Calculated properties

| Crystal | Space group | Case | experimental value | Method | Remark | Result |
|---|---|---|---|---|---|---|
| zirconia | P2₁/c, no. 14 | interstitial Mn diffusion, monoclinic, charge state +3, unpaired electrons: 4 | - | r²SCAN | - | Em along [1 0 1] 2.72 eV; migration barrier ΔEm in all three dimensions (upper limit) 2.85 eV |
| (100)-oriented rocksalt niobium carbide surface | - | outermost layer NbC, subsurface NbC | NbC (Fm-3m): work function = 4.1 eV | r²SCAN | - | workfunction 3.6 eV |
| CaFe2O4-type Co₂CaO₄ | - | C dopant on an O site, site 4c at 0.3 0.25 0.85 | - | r2SCAN with HSE06 band edges | further charges may be stable | E(−1/0) - E_VBM 2.63 eV; E_CBM - E(−1/0) 0.93 eV |
| Mg₅O₆H₂ | P3̄m1, no. 164 | - | - | r2SCAN+rVV10 | - | geometric thickness of one layer (without vdW radii) 13.69 Å; layer strain upon isolation from the bulk 0.0 %; d_interlayer (bulk) 14.55 Å; closest interlayer contact distance 1.92 Å |
| copper(I) vanadate | I4̄2m, no. 121 | - | - | r²SCAN | - | energy above the convex hull 53 meV/atom; energy of cohesion 4.81 eV atom⁻¹; density ρ 5.53 g/cm³ |
| (100)-oriented PtLa₂BaO₅ surface | P4/mbm, no. 127 | outermost layer La, subsurface 2 O | - | r²SCAN | - | outward shift δz of outer La atoms with respect to mid-slab -0.20 Å |
| ZnBi₂F₁₂ | P1̄, no. 2 | - | - | r2SCAN+rVV10 | - | energy cost of exfoliation per unit area (ΔE_exf) 20.8 meV/Å²; E_exf 34 meV/atom; single-layer ionisation potential 10.85 eV; depth of the monolayer conduction band minimum below the vacuum level 7.80 eV |
| V₂CaO₄ | P2₁/c, no. 14 | neutral Ca vacancy, Ca-rich | - | r2SCAN+U | - | defect formation energy 4.5 eV |
| (101)-oriented Al₂Zn₂Sm surface | I4/mmm, no. 139 | outermost layer a half layer of Sm, subsurface Al | - | r²SCAN | - | workfunction 3.4 eV |
| o-hafnium oxide | Pca2₁, no. 29 | Mg dopant on a Hf site paired with a Ti dopant on a Hf site | - | r²SCAN | the host may rearrange around Mg_Hf–Ti_Hf(0); the host may rearrange around Mg_Hf(0) | complex binding energy for Mg_{Hf}⁰ + Ti_{Hf}⁰ → (Mg_{Hf}-Ti_{Hf})⁰ (> 0 is attractive) 0.92 eV |
| niobium disulfide | R3m, no. 160 | layer: kind 2 of 3 | - | r2SCAN+rVV10 | - | geometric thickness of one layer (without vdW radii) 3.05 Å; d_interlayer (bulk) 6.01 Å; closest interlayer contact distance 3.46 Å |
| CuLiO | I4/mmm, no. 139 | C dopant on an O site | - | r2SCAN with HSE06 band edges | - | emission linewidth at 300 K for hole capture by the -1 charge state 0.27 eV |
| V2Se | C2/m | (100) surface, ending in Se over V | - | r²SCAN | - | workfunction 4.1 eV |
| (010)-oriented Sn₂RhCa surface | Cmcm, no. 63 | outermost layer Ca, subsurface 2 Sn | - | r²SCAN | - | workfunction 3.0 eV |
| zinc orthostannate | P4₁22, no. 91 | antisite Sn on the Zn sublattice, site 4a at 0 0.22 0 | - | HSE | further charges may be stable | E(+1/+2) - E_VBM 3.21 eV; E_CBM - E(+1/+2) 0.11 eV; E(0/+1) - E_VBM 3.29 eV; E_CBM - E(0/+1) 0.03 eV |
| (110)-oriented Al₄Pt₄Ba₃ surface | Cmcm, no. 63 | outermost layer Ba, subsurface Pt | - | r²SCAN | - | surface formation energy 0.7 J/m2 |
| (101̄1)-oriented D019 SnMg₃ surface | - | outermost layer MgSn, subsurface 2 Mg | - | r²SCAN | - | surface formation energy 0.7 J/m2 |
| (510)-oriented MnZn₄S₅ surface | Cm, no. 8 | outermost layer MnZn4S5, subsurface MnZn4S5, from the bulk band edges | - | HSE | - | valence band maximum below the vacuum level 6.7 eV |
| Zn₂TeSe | R3m, no. 160 | Se interstitial, in the growth that favours it most | - | r2SCAN+rVV10 with HSE06 band edges | - | formation energy (EF = Eg/2) 2.38 eV |
| Ge7Si25 | P1 | neutral Si vacancy, site 1a at 0.5 0.5 0.25, Si-rich | - | r²SCAN | ends as Ge on Si's site beside a vacancy of Ge | formation energy before relaxation 4.03 eV; change in total magnetic moment 0.0 μB |
| Cu₂Ge₀.₂₆₇Sn₀.₇₃₃Te₃ | Imm2, no. 44 | random-alloy phase | - | r2SCAN+rVV10 | - | ΔE_mix 1.6 meV/atom; interaction parameter Ω 0.050 eV per shared site; density ρ 6.16 g/cm³; deviation from Vegard's law, (V − V_Vegard)/V_Vegard -0.1 % |
| (010)-oriented Mn₅Ge surface | Cmmm, no. 65 | outermost layer Ge, subsurface Mn | - | r²SCAN | - | workfunction 4.1 eV |
| hexagonal lanthanum oxide | P3̄m1, no. 164 | C dopant on an O site, site 1a at 0 0 0 | - | DD-RSH-CAM | further charges may be stable | E(+2/+4) - E_VBM 3.37 eV; E_CBM - E(+2/+4) 2.95 eV; E(0/+2) - E_VBM 3.76 eV; E_CBM - E(0/+2) 2.57 eV; E(−1/0) - E_VBM 3.87 eV; E_CBM - E(−1/0) 2.46 eV |
| scandium tantalate | Pnc2, no. 30 | vanadium dopant on a Sc site | - | r2SCAN with HSE06 band edges | further charges may be stable | emission linewidth at 300 K for hole capture by the 0 charge state 0.63 eV |
| CrTeS | R3̄m, no. 166 | - | - | r2SCAN+rVV10 | - | energy cost of exfoliation per unit area (ΔE_exf) 22.2 meV/Å²; E_exf 77 meV/atom; single-layer electronic density of states at the Fermi energy 0.33 per eV per atom; electrostatic potential step across the monolayer 1.07 eV; net magnetic moment of the monolayer 2.63 μB per formula unit |
| manganese metasilicate clinopyroxene | - | neutral O vacancy, site 4e at 0.38 0.01 0.22, O-rich | - | r2SCAN+U | - | change in total magnetic moment 0.0 μB |
| (001)-oriented In₄AuRh surface | P4/mmm, no. 123 | outermost layer a half layer of Au, subsurface 2 In | - | r²SCAN | - | mean in-plane tensile surface stress 0.0 N/m |
| (001)-oriented Pt₃Ge surface | I4/mcm, no. 140 | outermost layer 2 Pt, subsurface PtGe and, on the other side, outermost layer PtGe, subsurface 2 Pt | - | r²SCAN | - | avg. surface energy γs 1.85 J/m2; isotropic part of the mean tensile surface stress 4.1 N/m |
| PaPt5 | F-43m | (110) surface, ending in half a plane of Pt over PaPt3 | - | r²SCAN | - | outward shift δz of outer Pt atoms with respect to mid-slab -0.35 Å |
| (101)-oriented silver iron sulfide surface | I4̄2d, no. 122 | outermost layer a half layer of S, subsurface Fe, from the bulk band edges | - | HSE | - | electron affinity (EA) 4.9 eV |
| periclase (magnesium oxide) | - | O vacancy | - | PBE0 | - | E(+1/+2) - E_VBM 2.93 eV; E(0/+1) - E_VBM 4.15 eV |
| cubic gallium arsenide | - | Se dopant on an As site paired with the Ga vacancy | - | HSE | - | total magnetisation (charge state -1) 1 μB; total magnetisation (charge state -2) 0 μB |